Crystal & Space group & Method & E_f [eV/atom] & measured \\
\hline
monoclinic AlI3 & P2_1/c, no. 14 & LAK & -0.7 & formation enthalpy = -75.2 kcal/mol (298 K) \\
monoclinic LiBO2 & P2_1/c, no. 14 & r2SCAN+rVV10 & -2.6 & formation enthalpy = -1032.2 kJ/mol (298.15 K) \\
h-InTbO3 & - & HSE06+D3 & -2.7 & - \\
LuCo3B2 & P6/mmm & r2SCAN & -0.4 & - \\
GaNb4S8 & F-43m & HSEsol & -1.2 & - \\
tetragonal LaC2 & I4/mmm & LAK & -0.3 & formation enthalpy = -17 kcal/mol (298 K) \\
orthorhombic In4Ba5Te4S7 & Imm2, no. 44 & r2SCAN+rVV10 & -1.6 & - \\
half-Heusler BiPtLu & - & r2SCAN+rVV10, corrected for spin-orbit coupling & -1.0 & - \\
orthorhombic Ba3P3O10Cl & Pca2_1, no. 29 & revPBE+D3 & -2.7 & - \\
monoclinic EuKSiS4 & P2_1, no. 4 & HSE06+D3 & -1.5 & - \\
cubic CeO2 & - & LDA & -3.8 & formation enthalpy = -1088.7 kJ/mol (298 K) \\
tetragonal VNdO4 & I4_1/amd, no. 141 & rVV10 & -3.2 & - \\
thio-LISICON Li4GeS4 & - & PBEsol & -1.1 & - \\
half-Heusler BiPdGd & - & r2SCAN+D3 & -1.0 & - \\
monoclinic In4P6S18 & P2_1/c, no. 14 & r2SCAN & -0.5 & - \\
In(OH)3 & R-3 & PBEsol & -1.3 & In(OH)3 (Im-3): formation enthalpy = -895 kJ/mol (298 K) \\
monoclinic AuRbCl4 & C2/c, no. 15 & HSE06, corrected for spin-orbit coupling & -1.0 & formation enthalpy = -614 kJ/mol, or -1.06 eV/atom (isoperibol solution calorimetry) \\
cubic Sn7Ru3 & Im-3m, no. 229 & PBE & -0.2 & - \\
monoclinic CuP2 & P2_1/c, no. 14 & r2SCAN+D4 & -0.2 & formation enthalpy = -29 kcal/mol (298 K) \\
cubic Laves phase Co2Zr & - & MACE-MPA-0 (a learned potential that was trained on PBE), at its own relaxed structure and not DFT's & -0.3 & formation enthalpy = -107 kJ/mol (298 K, direct synthesis calorimetry) \\
3R-CuLaO2 & - & r2SCAN & -2.5 & - \\
rock-salt RbH & - & PBE+D3 & -0.2 & formation enthalpy = -54.4 kJ/mol (298 K) \\
monoclinic BeAlSiO5H & P2_1/c, no. 14 & rev-vdW-DF2 & -2.7 & formation enthalpy = -2533 kJ/mol (euclase, 298 K) \\
monoclinic InKS2 & C2/c, no. 15 & B3LYP & -1.1 & - \\